First-principles data

Calculations on Mg3Hg2SeTe4 (R3m) with PBEsol yield a calculated band gap of 0.4 eV. Calculations on Y3Ta2N5O2 (I4/mmm) with PBEsol yield an electron effective mass of 0.11 electron masses. Calculations on aluminium arsenide (AlAs) (-3% biaxial strain in the (001) plane, other dimensions held) with PBEsol yield an energy relative to the unstrained cell of 22.60 meV/atom and a mean in-plane stress, positive in tension of -5.536 GPa. With PBEsol, we obtain for AlCoAg14 (Cmmm) a density of states within about 0.4 eV of the Fermi level of 0.450 states/eV per atom, a spin polarisation near the Fermi level of -39.53 % and a largest spin moment on one atom of 1.758 μB. Calculations on GeSi4C2 (R3m) (+1.5% biaxial strain in the (0001) plane, other dimensions held) with HSE06 yield a density of states within about 0.4 eV of the Fermi level of 0.111 states/eV per atom, an energy relative to the unstrained cell of 4.864 meV/atom and a mean in-plane stress, positive in tension of 3.475 GPa. With HSE06+D3, we obtain for In5GaSe6 (Cm) (+2% biaxial strain in the (001) plane) a lattice constant a of 21.13 Å, a lattice constant b of 4.057 Å, a lattice constant c of 8.716 Å, a density of 5.162 g/cm³, a mean distance to the nearest neighbour of 2.610 Å and a shortest distance from Se to its first shell of neighbours of 2.480 Å. With OFR2, we obtain for MgVO3 (Cmcm) (-1% biaxial strain in the (010) plane) a largest spin moment on one atom of 0.989 μB and a median energy of the optical transitions of 6.903 eV. Calculations on AgPtCuAl5 (P4mm) (-1.5% uniaxial strain along [001]) with r2SCAN yield a mean transverse strain of 0.488 %. With LC-ωPBE, we obtain for Ga6As3P2Sb (Cm) (+1% uniaxial strain along [001]) an onset of strong absorption (10 per μm) of 5.788 eV, a reflectance at 589 nm of 20.09 %, a refractive index at 589 nm of 2.625, an extinction coefficient at 589 nm of 0.000, a refractive index at 193 nm of 4.167 and an extinction coefficient at 193 nm of 0.828. Calculations on ilmenite-type CuVO3 (R-3) (+1.5% uniaxial strain along [0001]) with HSE06 yield a calculated band gap of 1.4 eV. With EV93, we obtain for Na2AlH5 (P4/mmm) (+3.6% biaxial strain in the (110) plane) a calculated smallest direct gap of 2.874 eV. With vdW-DF, we obtain for 6H-zinc(II) sulfide (+1% biaxial strain in the (10-10) plane) a volume of 22 Å³ per atom. In the lab, unstrained ZnS (4-layer polytype, P63mc) shows a volume of 19.81 Å³/atom (diffraction).